SrAg5 [#216] by AM05 => density of states within about 0.2 eV of the Fermi level 0.463 states/eV per atom
Co2NiAl [#123] by r²SCAN+SOC => density of states within about 0.2 eV of the Fermi level 0.648 states/eV per atom, largest spin moment on one atom 1.655 μB, largest orbital moment on one atom, in size 0.067 μB
Ta2CO [#123] by r2SCAN => density of states within about 0.2 eV of the Fermi level 0.451 states/eV per atom, mean Fermi velocity 6.513 10⁵ m/s
ordered Hf0.5Zr0.5As0.5P0.5 [#160] by HISS => density of states within about 0.2 eV of the Fermi level 0.077 states/eV per atom
Ga2Al3PBi4 [#160], fixed Ga2Al3PSb4 cell by WC => density of states within about 0.2 eV of the Fermi level 0.059 states/eV per atom
NbNiSn [#194] by PBEsol+SOC => density of states within about 0.2 eV of the Fermi level 0.838 states/eV per atom
BeCuAgGeTe4 [#82] by PBEsol => density of states within about 0.2 eV of the Fermi level 0.226 states/eV per atom
NiPt [#221], fixed NiAl cell by LAK => density of states within about 0.2 eV of the Fermi level 0.783 states/eV per atom, mean Fermi velocity 3.857 10⁵ m/s, spin polarisation near the Fermi level -76.37 %, largest spin moment on one atom 0.913 μB; vs lab value: unstrained Ni0.5Pt0.5 (alloy, Fm-3m): ordered moment = 0.28 μB (for Ni, magnetic diffuse neutron scattering)
Zr4CdAg [#123] by HSE06 => density of states within about 0.2 eV of the Fermi level 0.551 states/eV per atom
Pd2In [#227] by LDA => density of states within about 0.2 eV of the Fermi level 0.699 states/eV per atom
RbAgSeTe2 [#15] by r²SCAN+D4+SOC => density of states within about 0.2 eV of the Fermi level 0.145 states/eV per atom
Sn2TiTe6 [#12] by optPBE-vdW => density of states within about 0.2 eV of the Fermi level 0.626 states/eV per atom
PdAuO2 [#194] by AM05 => density of states within about 0.2 eV of the Fermi level 0.680 states/eV per atom
ordered Fe3Sn0.5Si0.5 [#123] by SOGGA11 => density of states within about 0.2 eV of the Fermi level 0.910 states/eV per atom, spin polarisation near the Fermi level -29.35 %, largest spin moment on one atom 2.636 μB
Sc3Pd2Ni [#123] by LDA => density of states within about 0.2 eV of the Fermi level 0.627 states/eV per atom
YCuGa5 [#123] by r²SCAN+rVV10+SOC => density of states within about 0.2 eV of the Fermi level 0.350 states/eV per atom
Mg3CuAg2 [P4/mmm], on the lattice of Mg3AuAg2 by vdW-DF => density of states within about 0.2 eV of the Fermi level 0.318 states/eV per atom
TiCoAl [I4mm] by r²SCAN+rVV10 => density of states within about 0.2 eV of the Fermi level 0.913 states/eV per atom, mean Fermi velocity 2.226 10⁵ m/s, Drude plasma energy (mean over directions) 3.398 eV, Drude plasma energy (in the basal plane) 3.300 eV, Drude plasma energy (along c) 3.587 eV, resistivity times mean free path, ρλ (mean over directions) 13.00 10⁻¹⁶ Ω m²
HfTaZn2 [#123] by r2SCAN => density of states within about 0.2 eV of the Fermi level 0.549 states/eV per atom, mean Fermi velocity 4.768 10⁵ m/s, Drude plasma energy (mean over directions) 4.963 eV, Drude plasma energy (in the basal plane) 5.466 eV, Drude plasma energy (along c) 3.760 eV, resistivity times mean free path, ρλ (mean over directions) 11.40 10⁻¹⁶ Ω m²
Nb3P2 [#127] by r2SCAN => density of states within about 0.2 eV of the Fermi level 0.621 states/eV per atom
TiNiGe [P-62m], on the lattice of TiPdGe by r2SCAN => density of states within about 0.2 eV of the Fermi level 0.619 states/eV per atom
ordered LiHgP0.5Sb0.5 [#160], under uniaxial strain of -1% in the [1-100] direction by rSCAN => density of states within about 0.2 eV of the Fermi level 0.065 states/eV per atom
Hf2Nb3N4 [#164] by OFR2 => density of states within about 0.2 eV of the Fermi level 0.345 states/eV per atom
Mo4RuAlN2 [#187] by TM => density of states within about 0.2 eV of the Fermi level 0.687 states/eV per atom
MgHg3RhNi [#12] by HSE06 => density of states within about 0.2 eV of the Fermi level 0.342 states/eV per atom
AgSn2 [#225] by PBEsol (remark: doubtful) => density of states within about 0.2 eV of the Fermi level 0.524 states/eV per atom, mean Fermi velocity 10.46 10⁵ m/s
VAg [#129], fixed TiAg cell by HISS => density of states within about 0.2 eV of the Fermi level 0.352 states/eV per atom, spin polarisation near the Fermi level 4.56 %, largest spin moment on one atom 1.365 μB
Ca2PtAuP2 [P-6m2], +1.5% biaxial strain in the (001) plane by optPBE-vdW => density of states within about 0.2 eV of the Fermi level 0.305 states/eV per atom, energy relative to the unstrained cell 2.866 meV/atom, mean in-plane stress, positive in tension 1.536 GPa
MgAg2Al2 [C2/m], at 3 GPa by PBEsol => density of states within about 0.2 eV of the Fermi level 0.250 states/eV per atom
NbZn2Ga [#123], under uniaxial strain of -0.75% in the [100] direction by LDA => density of states within about 0.2 eV of the Fermi level 0.218 states/eV per atom, mean Fermi velocity 7.333 10⁵ m/s
Au2InPd2Sb [#115] by SOGGA => density of states within about 0.2 eV of the Fermi level 0.540 states/eV per atom
MgRuGa [Pmmm] by HISS => density of states within about 0.2 eV of the Fermi level 0.287 states/eV per atom, mean Fermi velocity 7.861 10⁵ m/s